First-principles data

r²SCAN-L gives monoclinic sodium metathioantimonite a calculated band gap Eg of 1.2 eV. Experiment gives it a band gap of 1.73 eV (monoclinic, powder, 300 K, UV-Vis diffuse reflectance). optB86b-vdW predicts that monoclinic CsBiGeS4 (P21/c) has a cell parameter a of 6.552 Å, a lattice parameter b of 6.833 Å, a lattice constant c of 18.961 Å and a lattice parameter β of 111.59 °. HSEsol gives YCu2 (Imma) a cell parameter a of 4.408 Å, a lattice parameter b of 6.724 Å and a lattice constant c of 7.075 Å. When it is measured, a = 4.308, b = 6.891, c = 7.303 Å (diffraction, on the paper's own axes). r²SCAN predicts that cubic silver metaantimonate (Fd-3m) has a cell parameter a of 10.296 Å. In the lab, AgSbO3 (Fd-3m) shows a = 10.244 Å (298 K, diffraction). vdW-DF-cx gives cubic perovskite potassium metaniobate an E_f of -2.7 eV atom⁻¹. Measurements on KNbO3 (orthorhombic perovskite, Amm2) find a formation enthalpy of -1336 kJ/mol (powder, 298 K, oxide melt solution calorimetry with thermochemical cycle). LAK gives Mg7Si4O14(OH)2 (C2) a volume per atom of 9 Å³ per atom. In the lab, Mg7Si4O14(OH)2 (Pmma) shows a volume of 9.28 Å³/atom (diffraction). revTPSS predicts that orthorhombic perovskite NaOsO3 has a volume per atom of 11 Å³ per atom. GGA-PBE predicts that orthorhombic sodium magnesium trifluoride (Pnma) has an elastic modulus C33 of 116 GPa, an elastic modulus C44 of 38.1 GPa and an elastic modulus C66 of 41.6 GPa. r²SCAN predicts that orthorhombic GdPd (Cmcm) has a μ_spin(Gd) of 7.13 μB. SCAN predicts that orthorhombic molybdenum(II) iodide (Cmce) has a μ_spin(Mo) of 0.00 μB. r²SCAN+rVV10 gives orthorhombic lead hafnium oxide (Pbam) a cohesion energy of 6.48 eV atom⁻¹. revPBE predicts that triclinic zinc molybdenum oxide (P-1) has a calculated band gap Eg of 3.6 eV. Experiment gives it an optical gap of 3.96 eV (roughly, as the cut-off of a 2 mm thickness, at an unstated temperature, by optical transmission, on a single crystal). HSEsol predicts that chalcopyrite copper gallium ditelluride has an E_f of -0.4 eV atom⁻¹. As measured, CuGaTe2 (I-42d) has a formation enthalpy of -168.2 kJ/mol, or -0.4358 eV/atom. rVV10 gives hexagonal BaM (P63/mmc) a net magnetic moment μ of 0.5 μB/atom. When BaFe12O19 (P63/mmc) is measured, the saturation moment per atom is 0.616 μB (M-type magnetoplumbite). revPBE gives gamma-titanium monoaluminide a B0 of 110 GPa. In experiments on TiAl (γ, P4/mmm), the bulk modulus is 111 GPa. BLYP gives orthorhombic caesium hydroxide (Cmc21) a volume per atom of 41 Å³ per atom. PBE+D3 predicts that CoP2 (P21/c) has an E_f of -0.7 eV atom⁻¹. HSE06 gives M'-yttrium orthotantalate (geometry optimized with r2SCAN) a calculated band gap Eg of 5.7 eV. As measured, it has an optical gap of 5.1 eV (at an unstated temperature, from absorption and luminescence, on a powder). PBE0 gives tetragonal Fe2Ge3 (P-4c2) a calculated direct band gap of 0.45 eV. revPBE gives RbSc(SeO3)2 (P63mc) an E_f of -1.6 eV atom⁻¹. HSE06 predicts that rock-salt rubidium chloride has a volume per atom of 37 Å³ per atom. In experiments on it, the volume is 35.63 Å³/atom (diffraction). optB88-vdW predicts that tetragonal CsInCl3 (I4/m) has an E_f of -1.7 eV atom⁻¹. r²SCAN gives cubanite (CuFe2S3) (remark: in its own antiferromagnetic order) a net magnetic moment μ of 0.0 μB/atom. optB88-vdW gives fluorite-type LaH2 (Fm-3m) a net magnetic moment μ of 0.0 μB/atom. B3LYP gives monoclinic lithium trivanadate (P21/m) a calculated direct band gap of 3.63 eV. HSE06 with spin-orbit coupling gives tetragonal Cs5P5Se12 (P-4) (r2SCAN+rVV10 optimized structure) a calculated band gap Eg of 2.2 eV. In experiments on Cs5P5Se12 (P-4), the optical gap is 2.17 eV (approximate absorption edge). PBE0 predicts that Cs2Ba3(P2O7)2 (P212121) has a volume per atom of 18 Å³ per atom. In experiments on it, the volume is 17.60 Å³/atom (296 K, diffraction). r²SCAN+D4 predicts that CuFeSe2 (P-42m) (remark: in its own antiferromagnetic order) has a net magnetic moment μ of 0.0 μB/atom. r²SCANh gives rock-salt lanthanum monoantimonide (Fm-3m) a cell parameter a of 6.558 Å. Experiment gives LaSb (Fm-3m) a = 6.48 Å (NaCl type (B1)). r²SCAN+rVV10 predicts that orthorhombic Tl2Cu2SnS4 (Ibam) has a calculated band gap Eg of 0.4 eV. Experimentally, Tl2Cu2SnS4 (Ibam) has a band gap of 1.4 eV (powder). r²SCAN gives CuAl2-type iron hemiboride an E_f of -0.2 eV atom⁻¹. Experimentally, it has a formation enthalpy of -66.9 kJ/mol (at 298 K). MS2 predicts that antifluorite diberyllium carbide has an E_f of -0.3 eV atom⁻¹. Experimentally, it has a formation enthalpy of -28 kcal/mol (cubic).